Simulation summary

Formula, Symmetry, Theory, Mean plasma frequency [eV], experiment
Y7Mg3Ru4Cl2, "P4mm, no. 99", "r2SCAN+rVV10, from the Fermi surface", 2.67, -
BaSb3, "Pm-3m, no. 221", "r2SCAN+rVV10, from the Fermi surface", 6.51, -
Nb2CP MAX phase, -, "r2SCAN+rVV10, from the Fermi surface", 5.21, -
Nd3HfAs5, "P63/mcm, no. 193", "r2SCAN+rVV10, from the Fermi surface", 3.38, -
CsCl-type VTc, -, "r2SCAN, from the Fermi surface", 5.44, -
FeIr3, "P4/mmm, no. 123", "r2SCAN, from the Fermi surface", 5.43, -
ScAgGe, "P63mc, no. 186", "r2SCAN, from the Fermi surface", 1.45, -
Fe2RhGe, F-43m, "PBE, from the Fermi surface", 4.36, -
Fe3Pt2Ga, Cmmm, "r2SCAN+rVV10, from the Fermi surface", 5.07, -
Ba3InN, "C2/m, no. 12", "r2SCAN, from the Fermi surface", 1.44, -
ordered VGa0.5Al2.5, "P-4m2, no. 115", "r2SCAN, from the Fermi surface", 1.10, -
SrNiP, "P63/mmc, no. 194", "r2SCAN, from the Fermi surface", 4.36, -
BaRhH2, "Cmcm, no. 63", "r2SCAN+rVV10, from the Fermi surface", 2.91, -
Hf5Tc2Ni3Sb5, "C2, no. 5", "r2SCAN, from the Fermi surface", 1.32, -
ordered Ta0.5Nb0.5Se3, "P21/m, no. 11", "r2SCAN+rVV10, from the Fermi surface", 1.21, -
antiperovskite Mn3CuN, "Pm-3m, no. 221", "r2SCAN, from the Fermi surface", 3.21, -
Sc6ReTe2, "P-62m, no. 189", "r2SCAN, from the Fermi surface", 1.91, -
FeTe, Amm2, "r2SCAN, from the Fermi surface", 1.66, -
NaAlGe, "P4/nmm, no. 129", "r2SCAN+rVV10, from the Fermi surface", 1.35, -
CaIr3B4, "P63/m, no. 176", "PBEsol, from the Fermi surface", 2.40, -
Lu4ReTe2, R-3m, "r2SCAN+rVV10, from the Fermi surface", 2.60, -
Zr2HIBr5, "Pm, no. 6", "r2SCAN, from the Fermi surface", 1.76, -
IrTe2, "P-3m1, no. 164", "PBE, from the Fermi surface", 4.69, "plasma energy 4.84 eV (single crystal, in the basal plane, 300 K, reflectance)"
Ba3NTe, P63/mmc, "PBE, from the Fermi surface", 2.65, -
Ta3Ni5P4, "Pm, no. 6", "r2SCAN, from the Fermi surface", 2.37, -
Cu3Ga4Al, "P4/mmm, no. 123", "r2SCAN+rVV10, from the Fermi surface", 7.13, -
Ta3TeSe5, "Cm, no. 8", "r2SCAN+rVV10, from the Fermi surface", 2.01, -
Ni3B, "Pnma, no. 62", "r2SCAN, from the Fermi surface", 3.56, -
Fe2N, "P63/mmc, no. 194", "r2SCAN, from the Fermi surface", 1.82, -
MgAu2Ga, "P63/mmc, no. 194", "r2SCAN, from the Fermi surface", 6.44, -
Mn2FeNi2, "I4/mmm, no. 139", "r2SCAN, from the Fermi surface", 4.25, -
ScNi, "Cmcm, no. 63", "r2SCAN, from the Fermi surface", 4.55, -